Task: estimate the PBE result for NaGd3F10 (space group No. 146).
Answer: E_f -3.75 eV atom⁻¹

Task: estimate the HSE06 result for CaBe(CO3)2 (space group No. 72).
Answer: E_f -2.16 eV atom⁻¹

Q: What does r2SCAN give for CaNi2C (space group No. 181)?
A: The E_f is -0.12 eV atom⁻¹.

Q: What does r2SCAN give for B2AsP (space group No. 115)?
A: The E_f is -0.28 eV atom⁻¹.

Task: estimate the PBE result for MnOs (space group No. 194).
Answer: E_f 0.06 eV atom⁻¹

Task: estimate the r²SCAN+rVV10 result for CsHg2Cl3 (space group P4/mmm).
Answer: E_f -1.15 eV atom⁻¹

Task: estimate the r2SCAN result for MgIrSb (space group No. 216).
Answer: E_f -0.45 eV atom⁻¹

Q: What does PBE give for ScTe (space group No. 63)?
A: The E_f is -1.11 eV atom⁻¹.

Task: estimate the r2SCAN result for NaAlSi3O8 (space group No. 81).
Answer: E_f -2.98 eV atom⁻¹
Experimentally, NaAlSi3O8 (analbite, P-1) has a formation enthalpy of -3923.6 kJ/mol (298 K).

Q: What does r2SCAN give for VPtB (space group No. 63)?
A: The E_f is -0.67 eV atom⁻¹.

Task: estimate the r²SCAN+rVV10 result for CuZn2GaTe4 (space group No. 82).
Answer: E_f -0.42 eV atom⁻¹

Task: estimate the PBE result for orthorhombic GeSe.
Answer: E_f -0.23 eV atom⁻¹
In the lab, it shows a formation enthalpy of -50.3 kJ/mol, or -0.26066 eV/atom (298.15 K).

Task: estimate the r2SCAN result for Pd4Pt3Cu4 (space group No. 12).
Answer: E_f -0.12 eV atom⁻¹

Task: estimate the r²SCAN+rVV10 result for KCdGeAs2 (space group No. 2).
Answer: E_f -0.39 eV atom⁻¹

Task: estimate the r2SCAN result for CsAu3O4 (space group No. 65) (NM calculation).
Answer: E_f -0.43 eV atom⁻¹

Q: What does r2SCAN give for EuAuIn2 (space group No. 63)?
A: The E_f is -0.65 eV atom⁻¹.

Task: estimate the r2SCAN result for Mn3Ni4Al (space group P4/mmm).
Answer: E_f -0.38 eV atom⁻¹

Q: What does PBE give for CdI2-type ZrS2?
A: The E_f is -1.57 eV atom⁻¹.
Experiment gives it a formation enthalpy of -135.3 kcal/mol, or -1.956 eV/atom (298 K).

Task: estimate the r2SCAN result for Ti3Ru2Os3Be2 (space group R-3m).
Answer: E_f -0.44 eV atom⁻¹

Task: estimate the r2SCAN result for MgIn (space group P4/mmm).
Answer: E_f -0.14 eV atom⁻¹

Q: What does r²SCAN+U give for Ni7O8 (space group Fm-3m)?
A: The E_f is -1.17 eV atom⁻¹.

Q: What does PBE give for YIr (space group No. 194)?
A: The E_f is -0.71 eV atom⁻¹.
Experimentally, YIr (Pm-3m) has a formation enthalpy of -132 kJ/mol (powder, direct synthesis calorimetry at 1473 K).

Task: estimate the r2SCAN result for NbCoNi (space group No. 74).
Answer: E_f -0.11 eV atom⁻¹

Task: estimate the r2SCAN result for K4Nb3O8F2 (space group No. 65) (NM calculation).
Answer: E_f -2.83 eV atom⁻¹

Task: estimate the PBE result for CsCrF3 (space group P4/mbm).
Answer: E_f -2.48 eV atom⁻¹

Task: estimate the r²SCAN+U result for K2V3O5 (space group No. 8).
Answer: E_f -2.18 eV atom⁻¹

Q: What does r²SCAN+rVV10 give for CuMnSeI (space group No. 129)?
A: The E_f is -0.52 eV atom⁻¹.

Q: What does r²SCAN+U+rVV10 give for szmikite (MnSO4·H2O)?
A: The E_f is -1.60 eV atom⁻¹.
Experimentally, it has a formation enthalpy of -1376 kJ/mol for MnH2SO5 (298.15 K, compiled experimental value).

Task: estimate the PBE result for BiI3 (space group No. 84).
Answer: E_f -0.25 eV atom⁻¹
In experiments on BiI3 (R-3), the formation enthalpy is -150 kJ/mol (298 K).

Task: estimate the r²SCAN+D4 result for PCl13 (space group No. 82).
Answer: E_f -0.45 eV atom⁻¹

Task: estimate the r²SCAN+rVV10 result for RbAuBrCl2 (space group No. 83).
Answer: E_f -1.15 eV atom⁻¹

Q: What does PBE give for InVO4 (space group No. 82)?
A: The E_f is -1.97 eV atom⁻¹.